DFT results

| formula | space group | system | functional | remark | result | measured |
|---|---|---|---|---|---|---|
| AuLiF6 | R-3 | ε_biax = -1.6% in the (0001) plane | r²SCAN | - | E_strained − E_unstrained 0.725 meV per atom; ⟨σ∥⟩ (tension positive) -0.642 GPa | - |
| epsilon-W2C | - | ε_biax = -2.25% in the (0001) plane | optB86b-vdW | - | volume per atom 12.3 A^3/atom | - |
| Zr8N5 | P-4m2 | - | PET-OMat-S (machine-learned potential) | - | lowest Γ-point phonon frequency excluding acoustic modes (imaginary reported as negative) 115.7 cm^-1 | - |
| PbGe | P63/mmc | - | PBEsol | - | calculated Eg 0.00 eV | - |
| Co2AgAsO4 | Pmn21 | - | PBE+U | - | volume per atom 14.4 A^3/atom | - |
| Sn3SeTe2 | P-3m1 | external pressure of 2 GPa | PBE0 | doubtful: the step to a band edge, which was taken from another method's bands, may not hold here | calculated min. direct gap 0.325 eV | - |
| ordered Sn0.5Ge0.5O2 | P321 | external pressure of 0.5 GPa | r²SCAN | - | directionally averaged hole effective mass (harmonic mean) 1.444 m0 | - |
| SnGeSe2 | R-3m | +2.4% biaxial strain in the (0001) plane | PBE | - | lattice parameter along the a axis 4.239 Å; unit-cell parameter c 19.92 Å; crystallographic density Dx 5.614 g/cm3; average nearest-neighbour interatomic distance 2.927 Å; min. Sn–1NN distance 3.022 Å; d_max from Sn to its first coordination shell 3.022 Å | - |
| Zn5Ni2Sr2F18 | P-1 | - | PBE+U | - | volume per atom 12.8 A^3/atom | - |
| In2GeSiO7 | Cm | ε_biax = +1.2% in the (001) plane | PBEsol | - | lattice parameter along the a axis 6.680 Å; cell length b 8.875 Å; unit-cell parameter c 4.800 Å; crystallographic density Dx 5.291 g/cm3; average nearest-neighbour interatomic distance 1.766 Å; min. In–1NN distance 2.105 Å | - |
| InPS4 | I-4 | ε_biax = -2% in the (001) plane | PBE0@PBE | - | calculated min. direct gap 4.255 eV | unstrained InPS4 (I-4): band gap = 3.44 eV |
| TiS | P63/mmc | ε_biax = +2.25% in the (0001) plane | PET-OMAD-S (machine-learned potential) | - | lowest Γ-point phonon frequency excluding acoustic modes (imaginary reported as negative) 232.0 cm^-1 | - |
| SrMg2Bi2 | P-3m1 | on the lattice of CaMg2Bi2 | r²SCAN | - | average nearest-neighbour interatomic distance 2.986 Å; avg. NN distance at the Sr site (6 neighbors) 3.356 Å | - |
| YGa3N4 | Pm | on the lattice of InGa3N4 | PBE | without LO-TO splitting | highest-frequency Γ mode without LO–TO splitting 710 cm^-1 | - |
| Sn5Ge3 | Cm | +1% uniaxial strain along [010] | PBEsol | - | volume per atom 30.1 A^3/atom | - |
| TaNiAl2 | I4/mmm | - | PET-OMat-S (machine-learned potential) | - | volume per atom 14.9 A^3/atom | - |
| FeCoB | Fmmm | +4.5% shear strain between [010] and [100] | PET-OMat-S (machine-learned potential) | - | E_strained − E_unstrained 6.920 meV per atom; shear stress component 5.569 GPa | - |
| CdNiY2Mg | Cmmm | - | PBEsol | - | crystallographic density Dx 5.522 g/cm3; average nearest-neighbour interatomic distance 2.806 Å; lattice parameter along the a axis 10.80 Å; cell length b 11.55 Å; unit-cell parameter c 3.599 Å; avg. NN distance at the Cd site (9 neighbors) 3.112 Å | - |
| LiBGeO4 | I-4 | shear strain of +1.5% between the [110] and [001] directions | PBE | - | lowest Γ-point phonon frequency excluding acoustic modes (imaginary reported as negative) 230.8 cm^-1; mean electronic dielectric constant ε∞ 3.031; direction-averaged n(0) 1.741 | unstrained LiBGeO4 (I-4): refractive index = 1.6857 (at 589 nm, middle principal value) |
| CuCNTe | R3m | - | PBEsol+U | - | calculated min. direct gap 1.798 eV | - |
| spinel Al2ZnS4 | - | - | LDA | - | volume per atom 17.5 A^3/atom | volume = 17.88 Å³/atom (diffraction) |
| HfO2 | P42/nmc | - | PW91 | doubtful: it includes the strain energy of another functional's geometry | formation energy from the elements -3.45 eV/atom | HfO2 (monoclinic, P21/c): formation enthalpy = -3.9547 eV/atom (298 K) |
| Fe2PtNi5 | P4/mmm | +1% uniaxial strain along [001] | PBEsol | - | volume per atom 11.3 A^3/atom | - |
| Sn2Ir | Fm-3m | external pressure of 4 GPa | PBE | - | electronic density of states near the Fermi level (within about 0.2 eV) 0.401 states/eV per atom; average band velocity magnitude at EF 7.993 10⁵ m/s | - |
| CoSi2 | P6/mmm | external pressure of 4 GPa | SevenNet-l3i5 (machine-learned potential) | - | volume per atom 11.3 A^3/atom | CoSi2 (Fm-3m) at ambient pressure: volume = 12.87 Å³/atom (diffraction) |
| BiSbS3 | - | two-dimensional crystal | PBE | doubtful | E_vac − E_CBM 5.34 eV | - |
| TaVO5 | P2/m | at 2.5 GPa | MACE-MPA-0 (machine-learned potential) | - | volume per atom 12.8 A^3/atom | TaVO5 (Pnma) at ambient pressure: volume = 16.19 Å³/atom (diffraction) |
| NiV3Zr2 | R-3m | - | PBEsol | - | volume per atom 15.4 A^3/atom | - |
| ordered Sc2Se1.5Te1.5 | Pm | - | PET-OMAD-S (machine-learned potential) | - | formation energy from the elements -1.39 eV/atom | - |
| Sn2CaPbO6 | P4/mmm | - | PBE | - | volume per atom 13.7 A^3/atom | - |
| Ga2CS | P3m1 | - | PBE | - | directionally averaged hole effective mass (harmonic mean) 0.296 m0; Voigt–Reuss–Hill shear modulus 50.79 GPa; E_Hill 126.0 GPa; single-crystal elastic constant C11 202.4 GPa; single-crystal elastic constant C12 60.65 GPa; single-crystal elastic constant C13 27.08 GPa | - |
| HfWS2Se2 | Pm | - | optB88-vdW | - | electronic density of states near the Fermi level (within about 0.4 eV) 0.497 states/eV per atom | - |